Simulation summary

| formula | symmetry | system | experiment | theory | remark | volume [Å³ per atom] |
|---|---|---|---|---|---|---|
| ZrAuCu | No. 187 | - | - | DFT-PBEsol | - | 16.5 |
| Hg4SnSe3Te2 | No. 160 | - | - | DFT-PBEsol | - | 25.1 |
| MgCdHgCuO4 | Cm | - | - | DFT-PBEsol | - | 13.3 |
| Ga2SeS | R3m | - | - | DFT (LDA) | - | 22.1 |
| Heusler LiAg2In | No. 225 | - | volume 17.72 Å³/atom (diffraction) | r2SCAN+SOC | - | 17.7 |
| TiAuZn2 | No. 123 | - | - | DFT (r2SCAN) | - | 15.5 |
| Rb2PoI6 | No. 87 | - | - | DFT (LDA) | - | 40.9 |
| SnWMoS6 | Cm | -1% uniaxial strain along [010] | - | MACE-MPA-0+D3(BJ) (machine-learned potential) | - | 19.5 |
| Sc2O2IBr | C2/m | - | - | r2SCAN+D3(BJ)-ATM | - | 21.3 |
| Co10SiGe | No. 44 | - | - | DFT (r2SCAN) | - | 10.9 |
| Nb2AuC | R-3m | +1.5% biaxial strain in the (10-10) plane | - | r2SCAN-L | - | 15.4 |
| NbMn4In | No. 216 | - | - | MS-B86bl | doubtful | 13.4 |